Computed values

rhombohedral Na3Ag3CdBr8 (space group R-3m)
functional: r2SCAN+rVV10
calculated direct gap E_g^dir: 2.77 eV

FrKMnCl4 (space group P21/m)
functional: HSE06
calculated direct gap E_g^dir: 5.20 eV
calculated E_gap with SO coupling: 5.20 eV

Hg2AlSbCl4 (space group Pbcn)
functional: r2SCAN+rVV10
calculated direct gap E_g^dir: 1.62 eV
calculated E_gap with SO coupling: 1.63 eV

cubic CsBaRhH6 (space group F-43m)
functional: HSE06
calculated direct gap E_g^dir: 4.02 eV
calculated E_gap with SO coupling: 3.99 eV
calculated lowest direct bandgap including spin-orbit interaction: 3.99 eV

rhombohedral NaLiPb2Cl6 (space group R3)
functional: HSE06
calculated direct gap E_g^dir: 5.22 eV
calculated E_gap with SO coupling: 4.06 eV
calculated lowest direct bandgap including spin-orbit interaction: 4.17 eV

C14H19CrNO2S2 (space group P-1)
functional: HSE06
calculated direct gap E_g^dir: 3.53 eV
calculated E_gap with SO coupling: 3.50 eV

SrGaPuO5 (space group C2/c)
functional: HSE06
calculated direct gap E_g^dir: 2.71 eV

CsNp(AsO4)2 (space group P-3)
functional: HSE06
calculated direct gap E_g^dir: 3.24 eV

MnOF (space group P41212)
functional: HSE06
calculated direct gap E_g^dir: 2.13 eV

monoclinic RbHS2O7 (space group P21/c)
functional: HSE06
calculated direct gap E_g^dir: 7.48 eV
calculated E_gap with SO coupling: 7.48 eV

trigonal TeSe2 (space group P-3m1)
functional: HSE06
calculated direct gap E_g^dir: 0.33 eV
calculated E_gap with SO coupling: 0.13 eV
calculated lowest direct bandgap including spin-orbit interaction: 0.13 eV

NaMg2In2Cl7 (space group C2/m)
functional: r2SCAN+rVV10
calculated direct gap E_g^dir: 3.60 eV

RbBiCdTe3 (space group P21/m)
functional: r2SCAN+rVV10
calculated direct gap E_g^dir: 1.83 eV
calculated E_gap with SO coupling: 0.95 eV

tetragonal K2LiRuF6 (space group I4/mmm)
functional: HSE06
calculated direct gap E_g^dir: 2.65 eV

monoclinic CrSn(SO4)2 (space group C2/m)
functional: HSE06
calculated direct gap E_g^dir: 3.19 eV
calculated E_gap with SO coupling: 3.14 eV

C12H11N3O2 (space group P-1)
functional: HSE06
calculated direct gap E_g^dir: 3.63 eV
calculated E_gap with SO coupling: 3.61 eV

monoclinic ScSbSe3 (space group P21/m)
functional: HSE06
calculated direct gap E_g^dir: 1.48 eV
calculated E_gap with SO coupling: 1.08 eV
calculated lowest direct bandgap including spin-orbit interaction: 1.44 eV

tetragonal ZnInAlSe4 (space group I-4)
functional: HSE06
calculated direct gap E_g^dir: 2.47 eV
calculated E_gap with SO coupling: 2.32 eV
calculated lowest direct bandgap including spin-orbit interaction: 2.32 eV

tetragonal Rb2VCl4 (space group I4/mmm)
functional: HSE06
calculated direct gap E_g^dir: 4.05 eV

orthorhombic RbCuO2 (space group Cmcm)
functional: GW (G0W0 from r2SCAN)
calculated direct gap E_g^dir: 3.68 eV
quasiparticle weight at the valence band maximum: 0.69
CBM quasiparticle weight Z: 0.71
calculated E_gap with SO coupling: 3.29 eV
calculated lowest direct bandgap including spin-orbit interaction: 3.67 eV

double perovskite Sr2TmRuO6
functional: HSE06
remark: 4f levels left out
calculated direct gap E_g^dir: 2.50 eV

triclinic C20H30Cl2MnN8O4 (space group P-1)
functional: HSE06
calculated direct gap E_g^dir: 2.36 eV

RbLuP2S6 (space group P-1)
functional: HSE06
calculated direct gap E_g^dir: 3.72 eV
calculated E_gap with SO coupling: 3.64 eV

monoclinic InTaOBr2Cl2 (space group C2)
functional: HSE06
calculated direct gap E_g^dir: 2.50 eV
calculated E_gap with SO coupling: 2.00 eV
calculated lowest direct bandgap including spin-orbit interaction: 2.41 eV

monoclinic KCO2N3 (space group P21/c)
functional: HSE06
calculated direct gap E_g^dir: 4.72 eV
calculated E_gap with SO coupling: 4.72 eV

sulvanite-type Cu3TaS4 (space group P-43m)
functional: HSE06
calculated direct gap E_g^dir: 3.44 eV
calculated E_gap with SO coupling: 2.89 eV
calculated lowest direct bandgap including spin-orbit interaction: 3.42 eV
measured: band gap = 2.83 eV (powder, optical spectroscopy)

monoclinic CuAuCl4 (space group C2/c)
functional: HSE06
calculated direct gap E_g^dir: 1.51 eV
calculated E_gap with SO coupling: 1.52 eV
calculated lowest direct bandgap including spin-orbit interaction: 1.55 eV

monoclinic Mg4Mo2O9 (space group C2/c)
functional: HSE06
calculated direct gap E_g^dir: 1.91 eV

triclinic C11H9Cl2N3O (space group P-1)
functional: HSE06
calculated direct gap E_g^dir: 3.81 eV
calculated E_gap with SO coupling: 3.81 eV

monoclinic NaSr2AcO4 (space group P2/m)
functional: r2SCAN
calculated direct gap E_g^dir: 3.19 eV
calculated E_gap with SO coupling: 3.03 eV

orthorhombic PbSbO2At (space group Cmcm)
functional: HSE06
calculated direct gap E_g^dir: 2.65 eV
calculated E_gap with SO coupling: 1.57 eV
calculated lowest direct bandgap including spin-orbit interaction: 1.79 eV

monoclinic KCa2CeBr8 (space group P2/m)
functional: r2SCAN+U
calculated direct gap E_g^dir: 2.12 eV